Relaxed structures from a DFT study of Re on Pb's site in PbZrO3 (Pbam)

They can include metastable forms and reference structures, such as a clean host or a free molecule. Learned potentials proposed many of the starting structures, and made any amorphous part.

A periodic cell (O48Pb15ReZr16, charge +3, atomic moments summing to 1.9 μB), relaxed in r2SCAN with forces of up to 0.20 eV/Å left:
80
Lattice="-5.9157 0 8.2202 5.9157 0 8.2202 0 11.8259 0" pbc="T T T"
O 0.373 2.619 1.46
O -0.06 8.953 1.63
O 0.022 0.134 1.899
O -0.089 5.778 2.15
Zr -1.387 7.358 2.075
Zr 1.516 10.4 2.106
O -1.229 1.823 4.096
O 1.553 4.093 4.071
Pb 1.792 7.301 4.146
O -1.686 7.757 4.103
O 1.349 10.109 4.058
Pb -1.743 4.39 4.2
Pb 1.205 1.499 4.292
Pb -1.337 10.28 4.377
O -3.054 5.964 5.818
O -2.872 11.749 5.814
O -0.023 11.817 5.831
O 2.833 0.116 5.93
O 2.849 6.036 5.851
O -0.078 5.835 6.002
Zr 4.314 1.422 6.052
Zr 1.446 4.438 6.147
Zr -1.558 1.435 6.189
Zr -4.426 4.392 6.233
Zr -1.449 7.348 6.186
Zr 1.498 10.337 6.181
O 0.288 2.727 6.309
O -2.634 3.184 6.256
O 3.263 3.183 6.255
O -0.202 9.02 6.28
O -3.068 8.868 6.525
O 2.906 8.865 6.491
O -4.418 11.477 8.148
O -1.221 1.205 8.225
O 4.53 1.289 8.21
Pb 1.21 1.49 8.211
Pb -1.648 4.404 8.232
Pb 4.197 4.414 8.225
O 1.79 4.679 8.22
O -4.013 4.78 8.221
O -1.702 7.023 8.219
O 4.152 7.011 8.219
Pb 1.812 7.343 8.226
Pb -4.215 7.478 8.227
Pb 4.419 10.055 8.239
Pb -1.323 10.243 8.237
O 1.209 10.703 8.214
Re -5.379 1.237 8.342
O -3.066 8.905 9.879
O 2.923 8.874 9.888
O 0.278 2.735 10.092
O -0.165 8.983 10.076
O -2.66 3.19 10.154
O 3.236 3.182 10.172
Zr -4.431 4.442 10.233
Zr -1.548 1.477 10.262
Zr 1.431 4.432 10.309
Zr -1.434 7.361 10.269
Zr 1.493 10.31 10.262
Zr 4.254 1.45 10.399
O -0.09 5.829 10.41
O 2.829 0.091 10.483
O -3.078 6.015 10.622
O 2.838 6.049 10.584
O -2.87 11.789 10.58
O -0.026 11.8 10.682
Pb 1.192 1.428 12.205
Pb -1.323 10.376 12.181
O -1.231 1.912 12.341
Pb -1.737 4.388 12.291
Pb 1.764 7.277 12.332
O -1.65 7.735 12.341
O 1.418 9.981 12.342
O 1.533 4.1 12.38
O -0.105 11.765 14.097
O -0.092 5.73 14.311
Zr 1.487 10.378 14.304
Zr -1.37 7.347 14.373
O -0.038 8.905 14.826
O 0.496 2.465 15.069

A periodic cell (O48Pb15ReZr16, charge +1), relaxed in r2SCAN with forces of up to 0.16 eV/Å left:
80
Lattice="-5.9157 0 8.2202 5.9157 0 8.2202 0 11.8259 0" pbc="T T T"
O -0.145 9.056 1.749
Zr 1.446 4.418 2.039
Zr -1.363 7.423 2.005
O 0.133 2.893 2.164
O 0.044 5.949 2.207
O 0.005 0.023 2.54
Pb -1.682 4.459 3.949
Pb -1.111 10.367 4.049
Pb 1.132 1.578 4.085
O -1.574 1.738 4.14
O 1.705 4.13 4.139
O -1.632 7.668 4.099
O 1.313 10.039 4.077
Pb 1.789 7.366 4.152
O -2.75 5.63 5.926
O 2.979 5.92 5.861
O -0.185 11.74 5.882
O 0.107 5.98 6.022
O 2.871 0.072 6.102
Zr -1.411 7.347 6.142
Zr 1.545 10.357 6.116
O -3.22 0.066 6.193
Zr -1.582 1.427 6.186
Zr 1.417 4.43 6.169
O 0.003 2.881 6.309
O 2.83 8.778 6.374
O -0.133 8.934 6.397
O 3.072 3.044 6.478
O -3.087 8.687 6.465
O -3.387 2.544 6.695
Re -4.872 1.197 7.052
Pb 4.182 4.381 8.145
Pb 1.74 7.412 8.122
Pb -1.186 10.293 8.146
Pb 4.678 10.409 8.081
O 5.082 1.133 8.177
O -1.171 1.152 8.239
Pb 1.227 1.5 8.195
O 1.724 4.782 8.228
O -1.718 6.991 8.246
O 4.125 7.068 8.229
O 1.188 10.64 8.197
O -4.714 11.091 8.17
Pb -1.724 4.548 8.258
O -4.08 4.831 8.258
Pb -4.198 7.422 8.305
O 3.15 3.049 9.971
O -3.11 8.839 9.996
O 0.218 2.809 10.055
O 2.716 8.652 10.147
O -0.201 9.052 10.119
Zr -1.524 1.515 10.247
Zr 4.488 1.482 10.197
O -2.698 3.181 10.175
Zr 1.573 10.395 10.227
Zr -4.38 10.479 10.191
O 3.034 11.81 10.204
Zr 1.45 4.431 10.265
Zr -1.421 7.409 10.293
O 0.017 5.916 10.423
O 3.005 5.864 10.646
O -2.879 11.816 10.57
O 0.026 11.815 10.579
O -2.948 5.964 10.669
Pb -1.257 10.411 12.049
Pb 1.835 7.442 12.084
Pb 1.343 1.537 12.202
O -1.221 1.789 12.349
Pb -1.792 4.467 12.275
O 1.396 10.037 12.325
O 1.659 3.991 12.363
O -1.586 7.76 12.351
O -0.133 11.613 14.242
Zr -1.515 1.486 14.331
O 0.024 5.881 14.29
Zr 1.504 10.176 14.333
Zr 1.449 4.473 14.402
Zr -1.395 7.37 14.379
O 0.056 2.959 14.846
O -0.041 8.865 14.832

A periodic cell (O48Pb15ReZr16, charge +1, atomic moments summing to 1.9 μB), relaxed in r2SCAN with forces of up to 0.18 eV/Å left:
80
Lattice="-5.9157 0 8.2202 5.9157 0 8.2202 0 11.8259 0" pbc="T T T"
O 0.182 2.915 1.556
O -0.134 9.013 1.727
Zr 1.448 4.489 2.031
Zr -1.418 7.381 2.075
O 0.193 0.24 2.224
O -0.027 5.903 2.175
O 1.329 10.11 4.047
O -1.299 1.818 4.107
O 1.612 4.109 4.078
O -1.674 7.784 4.109
Pb -1.817 4.406 4.213
Pb 1.819 7.355 4.156
Pb 1.218 1.467 4.257
Pb -1.235 10.266 4.326
O 0.012 0.017 5.824
O -3.017 5.943 5.809
O 2.889 5.991 5.82
O 2.921 0.083 5.915
O -2.887 11.752 5.926
O -0.038 5.88 5.986
Zr 1.561 10.373 6.149
Zr -1.557 1.442 6.175
Zr 1.444 4.444 6.153
Zr -1.447 7.354 6.175
Zr -4.42 10.395 6.153
O 0.25 2.777 6.338
O 3.241 3.144 6.327
O -2.675 3.166 6.306
Zr -4.505 4.288 6.266
O -0.21 9.046 6.272
O 2.828 8.778 6.365
O -3.107 8.811 6.485
O 4.541 0.941 8.173
O -1.179 1.19 8.211
Pb 1.231 1.517 8.204
Pb -1.683 4.406 8.225
Pb 4.204 4.421 8.218
O -4.022 4.83 8.216
O 1.762 4.752 8.217
O -1.717 7.032 8.21
O 4.132 7.058 8.217
Pb -4.174 7.426 8.2
Pb 1.79 7.41 8.196
Pb 4.578 10.124 8.191
Pb -1.229 10.28 8.223
O 1.228 10.677 8.197
O -4.847 11.076 8.166
Re -5.39 1.277 8.649
O -3.075 8.839 9.914
O 0.244 2.777 10.047
O 2.836 8.776 9.967
O -0.163 9.005 10.033
O 3.165 3.127 10.074
O -2.723 3.157 10.094
Zr -1.54 1.489 10.248
Zr 4.324 1.476 10.336
Zr 1.434 4.438 10.301
Zr -1.412 7.374 10.27
Zr 1.547 10.315 10.281
Zr -4.375 10.371 10.251
O -0.047 5.863 10.398
O -2.884 11.81 10.423
O 2.904 0.043 10.489
O -3.02 6.012 10.621
O 2.903 5.974 10.65
O -0.001 11.82 10.654
Pb 1.222 1.38 12.197
Pb -1.225 10.381 12.214
O -1.267 1.929 12.315
Pb -1.779 4.387 12.277
O -1.593 7.713 12.332
O 1.393 9.966 12.329
O 1.553 4.086 12.389
Pb 1.772 7.299 12.368
O -0.064 11.763 13.853
Zr -1.481 1.452 14.318
O -0.075 5.739 14.328
Zr -1.376 7.327 14.364
O -0.093 8.916 14.732
O 0.324 2.571 15.076

A periodic cell (O48Pb15ReZr16, charge -1, atomic moments summing to 1.9 μB), relaxed in r2SCAN with forces of up to 0.19 eV/Å left:
80
Lattice="-5.9157 0 8.2202 5.9157 0 8.2202 0 11.8259 0" pbc="T T T"
O -0.122 8.915 1.884
O 0.311 2.676 2.05
Zr 1.45 4.443 2.07
O -0.067 5.81 2.138
Zr -1.412 7.341 2.082
O -0.101 11.696 2.418
O -1.371 1.79 4.096
O 1.688 4.056 4.125
Pb 1.807 7.416 4.085
O -1.671 7.704 4.111
O 1.347 9.982 4.119
Pb -1.164 10.353 4.099
Pb 1.186 1.536 4.181
Pb -1.758 4.322 4.237
O -3.029 5.961 5.794
O -0.084 11.738 5.806
O -2.973 0.015 5.989
O -0.13 5.766 5.967
O 2.827 6.02 5.957
O 2.91 0.068 6.066
Zr -1.548 1.437 6.172
Zr 4.412 1.439 6.152
O 0.271 2.699 6.213
O -2.612 3.203 6.241
Zr 1.448 4.451 6.155
Zr -1.429 7.336 6.17
Zr -4.388 10.417 6.163
Zr 1.536 10.379 6.164
O 3.2 3.101 6.439
O -3.1 8.754 6.392
O 2.831 8.82 6.418
O -0.121 8.902 6.46
O -1.173 1.321 8.218
O 4.942 1.323 8.215
Pb 1.278 1.677 8.216
Re -5.412 2.763 8.218
Pb -1.606 4.362 8.218
O 1.349 4.446 8.216
O -4.112 4.478 8.218
Pb 4.168 4.496 8.219
O -1.765 6.993 8.217
O 4.269 7.351 8.217
Pb 1.829 7.523 8.227
Pb -4.181 7.653 8.223
Pb 4.736 10.064 8.226
Pb -1.157 10.23 8.22
O -4.673 10.385 8.217
O 1.182 10.68 8.216
O 3.202 3.106 9.995
O -3.09 8.766 10.034
O 2.841 8.831 10.008
O -0.112 8.893 9.968
O 0.276 2.696 10.219
O -2.609 3.21 10.192
Zr -1.548 1.44 10.265
Zr 4.412 1.44 10.281
Zr 1.447 4.453 10.278
Zr -1.431 7.337 10.267
Zr -4.386 10.419 10.274
Zr 1.536 10.38 10.271
O -2.98 0.025 10.449
O 2.905 0.073 10.363
O -0.14 5.756 10.461
O 2.817 6.03 10.463
O -3.038 5.97 10.641
O -0.088 11.736 10.627
Pb -1.759 4.33 12.2
Pb 1.185 1.537 12.255
O -1.369 1.796 12.337
O 1.687 4.059 12.308
O -1.67 7.705 12.323
O 1.348 9.979 12.314
Pb -1.164 10.353 12.342
Pb 1.807 7.422 12.372
O -0.095 11.7 14.01
O -0.058 5.817 14.292
O 0.312 2.676 14.385
Zr 1.451 4.442 14.366
Zr -1.411 7.343 14.355
O -0.129 8.921 14.544

A periodic cell (O48Pb15ReZr16, charge -3), relaxed in r2SCAN with forces of up to 0.38 eV/Å left:
80
Lattice="-5.9157 0 8.2202 5.9157 0 8.2202 0 11.8259 0" pbc="T T T"
Zr -1.438 1.53 1.998
Zr 1.366 4.437 2.038
O -0.153 8.958 1.96
O 0.379 2.614 2.127
Zr -1.439 7.377 2.086
O -0.047 5.896 2.233
O -0.055 11.707 2.449
Pb 1.778 7.405 4.027
O -1.357 1.73 4.108
O 1.621 4.095 4.123
O -1.703 7.717 4.135
O 1.399 9.988 4.131
Pb -1.178 10.441 4.055
Pb 1.232 1.6 4.209
Pb -1.787 4.351 4.318
O -3.04 5.934 5.827
O 2.802 6.043 5.915
O -0.073 11.72 5.873
O -0.157 5.764 5.973
O -2.952 11.825 6.034
O 3.009 0.004 6.073
Zr -1.539 1.448 6.159
Zr 4.479 1.53 6.228
O 0.238 2.721 6.178
O -2.643 3.194 6.214
Zr 1.467 4.474 6.167
Zr -1.433 7.357 6.178
Zr -4.39 10.431 6.156
Zr 1.579 10.423 6.158
O 3.076 3.026 6.341
O -3.13 8.732 6.397
O 2.827 8.821 6.466
O -0.098 8.871 6.501
O 4.927 1.05 8.223
O -1.182 1.395 8.224
Pb 1.257 1.786 8.224
Re -5.574 2.749 8.223
Pb -1.656 4.337 8.226
O 1.221 4.332 8.223
O -4.096 4.426 8.224
Pb 4.28 4.458 8.222
O -1.788 7.012 8.224
O 4.327 7.362 8.224
Pb 1.808 7.583 8.23
Pb -4.189 7.668 8.228
Pb 4.729 10.193 8.233
Pb -1.091 10.261 8.224
O -4.681 10.35 8.223
O 1.22 10.646 8.223
O -0.091 8.866 9.944
O -3.12 8.741 10.045
O 2.834 8.827 9.976
O 3.078 3.029 10.107
O -2.639 3.2 10.231
Zr -1.539 1.45 10.29
O 0.24 2.719 10.267
Zr 1.466 4.476 10.28
Zr -1.433 7.358 10.271
Zr -4.388 10.431 10.293
Zr 1.578 10.424 10.29
O -2.956 0.006 10.418
O 3.007 0.005 10.372
O -0.164 5.757 10.469
O 2.796 6.05 10.521
O -3.046 5.942 10.62
O -0.073 11.72 10.576
Pb -1.789 4.356 12.134
Pb 1.235 1.604 12.24
O -1.356 1.737 12.338
O 1.618 4.099 12.323
O -1.702 7.717 12.312
O 1.401 9.985 12.315
Pb 1.775 7.407 12.434
Pb -1.179 10.441 12.397
O -0.051 11.711 13.991
O -0.039 5.903 14.214
O 0.38 2.614 14.32
Zr 1.367 4.436 14.41
Zr -1.439 7.379 14.366
O -0.159 8.963 14.482

A periodic cell (O48Pb15ReZr16, charge +5), relaxed in r2SCAN with forces of up to 0.21 eV/Å left:
80
Lattice="-5.9157 0 8.2202 5.9157 0 8.2202 0 11.8259 0" pbc="T T T"
O 0.284 0.047 1.334
O 0.3 2.636 1.386
O -0.123 8.99 1.622
O -0.073 5.802 2.066
Zr -1.407 7.367 2.072
Zr 1.519 10.241 2.175
O -1.169 1.617 4.055
O 1.386 4.072 4.058
O -1.681 7.74 4.095
O 1.32 10.07 4.086
Pb -1.703 4.389 4.196
Pb 1.778 7.264 4.182
Pb 1.178 1.554 4.377
Pb -1.318 10.303 4.426
O -3.042 5.931 5.743
O 2.885 5.935 5.811
O 0.007 11.792 5.887
O -0.108 5.824 6.009
O -2.823 11.602 6.018
O 2.932 11.81 6.005
Zr 4.22 1.469 6.118
O 3.134 3.088 6.136
Zr 1.401 4.442 6.138
Zr -1.592 1.411 6.21
O -2.671 3.152 6.177
Zr -4.426 4.451 6.178
Zr -1.46 7.347 6.182
Zr 1.51 10.323 6.189
O 0.247 2.703 6.27
O -0.248 9.017 6.271
O -3.149 8.759 6.483
O 2.824 8.756 6.48
O -1.06 1.176 8.216
Re -5.32 1.397 8.218
O -3.611 1.405 8.224
O 4.417 1.385 8.217
Pb 1.23 1.501 8.216
Pb -1.679 4.382 8.219
Pb 4.174 4.516 8.218
O 1.766 4.603 8.217
O -3.999 4.759 8.217
O -1.774 6.964 8.217
O 4.098 6.974 8.217
Pb -4.269 7.356 8.217
Pb 1.775 7.404 8.219
Pb 4.42 10.146 8.223
Pb -1.254 10.335 8.217
O 1.193 10.585 8.217
O 2.829 8.762 9.949
O -3.145 8.761 9.951
Zr -1.596 1.412 10.221
O 0.249 2.702 10.162
O -0.245 9.014 10.164
Zr 1.508 10.323 10.245
Zr 4.219 1.471 10.315
O 3.137 3.093 10.297
O -2.669 3.156 10.258
Zr 1.4 4.443 10.296
Zr -4.426 4.454 10.259
Zr -1.46 7.347 10.254
O -0.112 5.821 10.425
O -2.826 11.605 10.421
O 2.929 11.812 10.425
O 0.005 11.793 10.546
O 2.88 5.941 10.621
O -3.044 5.933 10.692
Pb -1.319 10.304 12.008
Pb 1.175 1.554 12.055
Pb -1.702 4.394 12.243
Pb 1.777 7.262 12.26
O -1.681 7.74 12.34
O 1.32 10.076 12.349
O -1.17 1.619 12.377
O 1.388 4.075 12.376
Zr 1.517 10.243 14.26
O -0.069 5.805 14.367
Zr -1.406 7.369 14.364
O -0.123 8.991 14.816
O 0.301 2.637 15.048
O 0.286 0.055 15.091

A periodic cell (O48Pb15ReZr16, charge -2, atomic moments summing to 0.9 μB), relaxed in r2SCAN with forces of up to 0.13 eV/Å left:
80
Lattice="-5.9157 0 8.2202 5.9157 0 8.2202 0 11.8259 0" pbc="T T T"
O -0.138 8.939 1.916
Zr 1.426 4.443 2.03
O 0.295 2.684 2.054
Zr -1.421 7.353 2.084
O -0.049 5.855 2.168
O -0.072 11.708 2.443
O -1.367 1.768 4.093
O 1.668 4.07 4.114
Pb 1.802 7.401 4.054
O -1.68 7.712 4.119
O 1.366 9.975 4.121
Pb -1.166 10.386 4.081
Pb 1.192 1.554 4.184
Pb -1.778 4.307 4.253
O -3.027 5.954 5.812
O -0.077 11.732 5.819
O 2.819 6.029 5.938
O -2.958 0.001 6.005
O 2.939 0.041 6.045
O -0.125 5.774 5.966
Zr -1.542 1.436 6.161
Zr 4.435 1.452 6.2
O 0.269 2.701 6.182
O -2.619 3.192 6.217
Zr 1.46 4.457 6.157
Zr -1.426 7.337 6.17
Zr -4.388 10.42 6.158
Zr 1.549 10.391 6.159
O 3.165 3.077 6.404
O -3.114 8.746 6.391
O 2.827 8.819 6.434
O -0.118 8.897 6.467
O 4.914 1.132 8.214
O -1.168 1.361 8.217
Pb 1.275 1.73 8.217
Re -5.516 2.781 8.217
Pb -1.625 4.331 8.219
O 1.286 4.371 8.216
O -4.039 4.458 8.219
Pb 4.221 4.486 8.217
O -1.766 7.005 8.218
O 4.295 7.381 8.217
Pb 1.841 7.529 8.228
Pb -4.169 7.644 8.224
Pb 4.73 10.118 8.226
Pb -1.13 10.237 8.221
O -4.681 10.367 8.216
O 1.195 10.668 8.216
O 3.166 3.083 10.033
O -3.1 8.759 10.034
O 2.838 8.831 9.993
O -0.107 8.887 9.961
Zr 4.436 1.456 10.231
O 0.274 2.697 10.25
O -2.613 3.2 10.215
Zr -1.542 1.439 10.274
Zr 1.458 4.459 10.278
Zr -1.428 7.339 10.267
Zr -4.386 10.422 10.278
Zr 1.549 10.395 10.277
O -2.964 0.011 10.432
O 2.935 0.047 10.383
O -0.138 5.763 10.464
O 2.809 6.04 10.481
O -3.036 5.965 10.625
O -0.081 11.73 10.613
Pb -1.777 4.313 12.185
Pb 1.194 1.556 12.252
O -1.365 1.773 12.339
O 1.665 4.074 12.319
O -1.678 7.714 12.316
O 1.367 9.973 12.311
Pb 1.8 7.406 12.404
Pb -1.167 10.385 12.359
O -0.066 11.711 13.983
O -0.04 5.864 14.262
O 0.293 2.684 14.38
Zr 1.424 4.442 14.408
Zr -1.421 7.356 14.356
O -0.146 8.947 14.511

A periodic cell (O48Pb15ReZr16, atomic moments summing to 2.8 μB), relaxed in r2SCAN with forces of up to 0.20 eV/Å left:
80
Lattice="-5.9157 0 8.2202 5.9157 0 8.2202 0 11.8259 0" pbc="T T T"
O -0.118 8.908 1.885
O 0.329 2.679 1.997
Zr 1.495 4.495 2.125
O -0.073 5.787 2.125
Zr -1.409 7.33 2.079
O -0.102 11.704 2.434
O -1.35 1.824 4.09
O 1.657 4.064 4.117
Pb 1.822 7.493 4.105
O -1.673 7.678 4.113
O 1.346 9.976 4.117
Pb -1.171 10.347 4.112
Pb 1.189 1.512 4.19
Pb -1.703 4.328 4.224
O -0.083 11.746 5.798
O -3.039 5.969 5.854
O -2.97 0.024 5.973
O 2.897 0.067 6.029
O -0.148 5.752 5.972
O 2.832 6.008 5.974
Zr 4.384 1.421 6.127
Zr -1.548 1.449 6.175
O 0.273 2.705 6.218
O -2.595 3.224 6.22
Zr 1.45 4.464 6.162
Zr -1.419 7.352 6.179
Zr -4.39 10.434 6.161
Zr 1.529 10.376 6.166
O 3.198 3.091 6.438
O -3.101 8.763 6.363
O 2.823 8.81 6.385
O -0.121 8.914 6.448
O 4.915 1.239 8.216
O -1.186 1.332 8.218
Pb 1.277 1.691 8.218
Re -5.461 2.628 8.218
O -4.226 4.284 8.218
Pb -1.58 4.367 8.221
O 1.358 4.455 8.216
Pb 4.171 4.467 8.219
O -1.753 7.021 8.217
O 4.263 7.369 8.217
Pb 1.841 7.511 8.232
Pb -4.187 7.705 8.224
Pb 4.733 10.056 8.226
Pb -1.16 10.25 8.221
O -4.662 10.368 8.217
O 1.189 10.68 8.216
O 3.201 3.096 9.996
O 2.836 8.825 10.038
O -0.109 8.903 9.978
O -3.086 8.777 10.057
O 0.278 2.702 10.213
O -2.59 3.232 10.212
Zr 4.385 1.422 10.306
Zr -1.548 1.451 10.262
Zr 1.448 4.466 10.273
Zr -1.423 7.354 10.258
Zr -4.388 10.434 10.277
Zr 1.529 10.378 10.27
O 2.891 0.074 10.399
O 2.821 6.021 10.44
O -2.977 0.034 10.465
O -0.161 5.741 10.454
O -3.05 5.98 10.58
O -0.087 11.743 10.634
Pb 1.188 1.513 12.245
Pb -1.703 4.336 12.216
O -1.348 1.83 12.343
O 1.657 4.068 12.315
O -1.672 7.68 12.32
O 1.347 9.975 12.315
Pb -1.172 10.346 12.333
Pb 1.821 7.5 12.362
O -0.096 11.709 13.992
Zr 1.496 4.494 14.311
O -0.063 5.797 14.304
O 0.329 2.681 14.438
Zr -1.409 7.332 14.36
O -0.126 8.916 14.54

A periodic cell (O48Pb15ReZr16, charge +2, atomic moments summing to 1 μB), relaxed in r2SCAN with forces of up to 0.11 eV/Å left:
80
Lattice="-5.9157 0 8.2202 5.9157 0 8.2202 0 11.8259 0" pbc="T T T"
O -0.166 9.074 1.723
Zr 1.443 4.429 2.039
Zr -1.366 7.42 2.005
O 0.136 2.892 2.192
O 0.058 5.97 2.189
O -0.01 0.019 2.513
Pb 1.133 1.607 4.019
Pb -1.698 4.454 3.963
Pb -1.128 10.387 4.028
O -1.572 1.72 4.134
O 1.708 4.134 4.143
Pb 1.787 7.362 4.144
O -1.635 7.651 4.1
O 1.298 10.036 4.075
O 2.988 5.915 5.864
O -0.19 11.717 5.885
O -2.735 5.575 5.971
O 0.104 5.986 6.047
O 2.891 0.017 6.13
Zr 4.277 1.479 6.107
Zr -1.422 7.349 6.138
Zr 1.516 10.317 6.123
Zr -1.519 1.43 6.174
Zr 1.407 4.444 6.166
O -3.196 0.075 6.276
O 0.003 2.889 6.299
O 2.809 8.754 6.378
O -0.141 8.92 6.414
O 3.082 3.06 6.466
O -3.1 8.687 6.453
O -3.309 2.519 6.865
Re -4.727 1.179 7.169
O 5.12 1.218 8.139
Pb 1.729 7.406 8.123
Pb -1.211 10.303 8.149
Pb 4.685 10.421 8.116
Pb 4.15 4.423 8.181
Pb -1.753 4.544 8.195
O -4.124 4.819 8.25
O 1.748 4.771 8.232
O -1.743 6.992 8.248
O 4.132 7.058 8.222
O 1.172 10.641 8.2
O -4.713 11.085 8.17
O -1.127 1.139 8.251
Pb 1.226 1.48 8.267
Pb -4.202 7.407 8.316
O 3.153 3.06 9.975
O -3.131 8.817 10.007
O 0.236 2.787 10.13
O 2.716 8.663 10.141
O -0.22 9.072 10.15
O 3.011 0.017 10.181
Zr -1.55 1.516 10.24
Zr 4.487 1.5 10.179
O -2.718 3.172 10.173
Zr 1.57 10.399 10.222
Zr -4.383 10.458 10.209
Zr 1.451 4.443 10.277
Zr -1.423 7.403 10.29
O 0.04 5.942 10.438
O -2.866 11.784 10.541
O 0.04 0.01 10.594
O 3.015 5.867 10.618
O -2.947 5.957 10.663
Pb -1.257 10.385 12.03
Pb 1.817 7.452 12.057
Pb 1.257 1.54 12.177
O -1.318 1.764 12.348
Pb -1.8 4.457 12.256
O -1.601 7.761 12.349
O 1.416 10.05 12.322
O 1.711 4.021 12.364
O 0.004 11.821 14.212
O 0.034 5.877 14.287
Zr 1.505 10.166 14.321
Zr 1.431 4.461 14.401
Zr -1.405 7.368 14.372
O 0.172 2.765 14.61
O -0.094 8.949 14.785

A periodic cell (O48Pb15ReZr16, charge +2, atomic moments summing to 2.8 μB), relaxed in r2SCAN:
80
Lattice="-5.9157 0 8.2202 5.9157 0 8.2202 0 11.8259 0" pbc="T T T"
O -0.166 9.068 1.694
Zr 1.44 4.431 2.049
Zr -1.363 7.425 2.016
O 0.126 2.909 2.214
O 0.074 5.989 2.209
O -0.024 0.013 2.492
Pb -1.694 4.474 3.948
Pb 1.089 1.613 4.049
O -1.527 1.735 4.138
Pb 1.798 7.366 4.129
O -1.627 7.638 4.105
O 1.277 10.042 4.088
Pb -1.137 10.427 4.051
O 1.717 4.121 4.152
O 2.992 5.927 5.855
O -0.223 11.707 5.901
O -2.737 5.575 5.984
O 0.118 5.988 6.034
Zr 4.263 1.48 6.088
Zr 1.507 10.32 6.131
O 2.851 0.052 6.162
O -3.286 0.173 6.155
Zr -1.56 1.468 6.188
Zr 1.412 4.45 6.168
Zr -1.411 7.339 6.151
O 0.011 2.891 6.317
O -3.082 8.709 6.431
O 2.84 8.786 6.394
O -0.122 8.906 6.434
O 3.121 3.091 6.455
O -3.201 2.625 6.941
Re -4.774 1.129 7.213
Pb 1.746 7.42 8.117
Pb 4.688 10.364 8.1
O -1.128 1.121 8.249
O 5.144 1.369 8.153
Pb 1.212 1.451 8.243
Pb -1.804 4.429 8.178
Pb 4.157 4.425 8.207
O 1.769 4.775 8.227
O -1.749 7.024 8.249
O 4.146 7.06 8.222
Pb -1.207 10.293 8.152
O 1.169 10.649 8.209
O -4.632 11.069 8.193
O -4.171 4.832 8.259
Pb -4.193 7.385 8.308
O 3.144 3.067 9.994
O -2.743 3.146 10.145
O 2.72 8.677 10.143
O -3.15 8.783 10.059
O -0.234 9.082 10.14
O 2.983 0.047 10.197
Zr -1.58 1.486 10.238
Zr 4.481 1.509 10.185
O 0.225 2.79 10.158
Zr -4.389 10.433 10.224
Zr 1.564 10.406 10.23
Zr 1.448 4.462 10.265
Zr -1.421 7.39 10.277
O 0.077 5.979 10.457
O -2.866 11.751 10.528
O 0.031 0.011 10.586
O 3.027 5.874 10.592
O -2.93 5.938 10.684
Pb -1.258 10.363 12.03
Pb 1.244 1.594 12.076
Pb 1.815 7.434 12.055
O -1.373 1.715 12.333
O 1.742 4.064 12.34
Pb -1.804 4.457 12.273
O 1.377 10.042 12.326
O -1.573 7.759 12.354
O 0.026 5.829 14.291
Zr 1.513 10.162 14.314
O -0.074 11.76 14.318
O 0.29 2.635 14.391
Zr 1.465 4.425 14.396
Zr -1.385 7.341 14.368
O -0.073 8.935 14.801

A periodic cell (O48Pb15ReZr16, charge +4, atomic moments summing to 0.9 μB), relaxed in r2SCAN with forces of up to 0.16 eV/Å left:
80
Lattice="-5.9157 0 8.2202 5.9157 0 8.2202 0 11.8259 0" pbc="T T T"
O 0.237 0.031 1.395
O 0.262 2.659 1.473
O -0.12 8.979 1.624
Zr 1.446 4.407 2.024
O -0.068 5.808 2.068
Zr -1.412 7.364 2.064
Zr 1.501 10.261 2.174
O -1.182 1.621 4.082
O 1.431 4.074 4.063
O -1.679 7.735 4.095
O 1.315 10.082 4.087
Pb -1.752 4.388 4.209
Pb 1.776 7.255 4.167
Pb 1.178 1.558 4.377
Pb -1.314 10.303 4.438
O -3.045 5.929 5.758
O 2.883 5.933 5.801
O 0.013 11.792 5.896
O -0.099 5.832 6.016
O -2.82 11.605 6.013
O 2.962 11.8 6.02
Zr 4.272 1.475 6.107
Zr 1.404 4.442 6.146
Zr -1.593 1.413 6.219
O 3.142 3.084 6.154
O -2.666 3.157 6.187
Zr -1.468 7.343 6.177
Zr 1.53 10.331 6.188
O 0.253 2.707 6.275
O -0.252 9.02 6.275
O 2.805 8.738 6.455
O -3.151 8.774 6.487
O -1.049 1.177 8.217
Re -5.314 1.388 8.217
O -3.611 1.414 8.225
O 4.43 1.405 8.216
Pb 1.245 1.502 8.216
Pb -1.694 4.393 8.219
Pb 4.188 4.449 8.217
O 1.759 4.597 8.217
O -4.007 4.753 8.217
O -1.773 6.973 8.217
O 4.093 6.983 8.217
Pb -4.265 7.354 8.218
Pb 1.776 7.414 8.22
Pb 4.466 10.201 8.225
Pb -1.244 10.315 8.219
O 1.204 10.573 8.216
O -3.148 8.775 9.946
O 2.814 8.748 9.97
Zr -1.596 1.414 10.212
O 0.254 2.706 10.158
O -2.663 3.161 10.248
O -0.247 9.015 10.159
Zr 1.528 10.331 10.246
Zr 4.272 1.478 10.325
O 3.146 3.09 10.278
Zr 1.403 4.444 10.289
Zr -1.469 7.343 10.259
O -0.105 5.827 10.419
O -2.823 11.607 10.426
O 2.959 11.805 10.407
O 0.013 11.794 10.537
O 2.877 5.941 10.63
O -3.048 5.93 10.679
Pb -1.314 10.304 11.993
Pb 1.177 1.556 12.055
Pb -1.75 4.393 12.231
Pb 1.776 7.252 12.279
O -1.679 7.736 12.34
O 1.315 10.088 12.347
O -1.181 1.622 12.35
O 1.436 4.078 12.371
Zr 1.5 10.263 14.26
Zr 1.446 4.405 14.412
O -0.061 5.812 14.361
Zr -1.41 7.366 14.373
O -0.121 8.981 14.813
O 0.24 0.04 15.031
O 0.262 2.663 14.963
